PBE run on Ag₂MnSn (Fm-3m, No. 225) finished: minimum optical phonon frequency ω_min at the Γ point (imaginary modes negative) = 95.09 1/cm
MACE-MPA-0 (machine-learned potential) run on ordered Cd₀.₅Hg₀.₅S (P-4m2, No. 115), uniaxially strained by -1% along [110] finished: minimum optical phonon frequency ω_min at the Γ point (imaginary modes negative) = 32.85 1/cm
PBEsol run on ordered Sn₀.₅Ge₀.₂₅Si₀.₂₅ (P-4m2, No. 115), P = 6 GPa finished: minimum optical phonon frequency ω_min at the Γ point (imaginary modes negative) = 35.77 1/cm
PET-OMat-S (machine-learned potential) run on CoNi₆Pd (P4/mmm, No. 123) finished: minimum optical phonon frequency ω_min at the Γ point (imaginary modes negative) = 128.2 1/cm
PBEsol run on marcasite-type RuP2 (Pnnm) finished: minimum optical phonon frequency ω_min at the Γ point (imaginary modes negative) = 190.3 1/cm
PBEsol run on perovskite potassium magnesium trifluoride (Pm-3m, No. 221), +3% isotropic strain within the (001) plane finished: minimum optical phonon frequency ω_min at the Γ point (imaginary modes negative) = 122.8 1/cm, direction-averaged optical dielectric constant = 2.095, isotropically averaged refractive index n(λ → ∞) = 1.447, n_e − n_o = -0.005; vs measured: unstrained KMgF3 (Pm-3m): electronic permittivity = 1.85 (single crystal, infrared reflectivity at room temperature), refractive index = 1.392 (at 589 nm)
PET-OMat-S (machine-learned potential) run on Ru (ruthenium metal), -2.4% isotropic strain within the (10-10) plane finished: minimum optical phonon frequency ω_min at the Γ point (imaginary modes negative) = 205.8 1/cm
PBE+D3(BJ) run on ordered In₀.₅Ga₀.₅S₀.₅Se₀.₅ (P-6m2, No. 187), uniaxially strained by -2% along [0001] finished: minimum optical phonon frequency ω_min at the Γ point (imaginary modes negative) = 22.81 1/cm
SevenNet-l3i5 (machine-learned potential) run on AgSbSeTe (P3m1, No. 156) finished: minimum optical phonon frequency ω_min at the Γ point (imaginary modes negative) = 38.62 1/cm
PET-OMat-S (machine-learned potential) run on CoPt (P4/mmm), on the lattice of PdPt finished: minimum optical phonon frequency ω_min at the Γ point (imaginary modes negative) = 97.44 1/cm
GFN1-xTB (tight binding) run on InN (indium(III) nitride), shear strain of +1.5% between the [11-20] and [0001] directions finished: minimum optical phonon frequency ω_min at the Γ point (imaginary modes negative) = 67.72 1/cm
PBE+D3(BJ) run on montroydite (mercury oxide) (Pnma, No. 62), shear strain of +0.75% between the [001] and [100] directions finished: minimum optical phonon frequency ω_min at the Γ point (imaginary modes negative) = 35.52 1/cm, direction-averaged optical dielectric constant = 6.157, isotropically averaged refractive index n(λ → ∞) = 2.481; vs measured: unstrained HgO (montroydite, orthorhombic, Pnma): refractive index = 2.5 (at 589 nm, single value)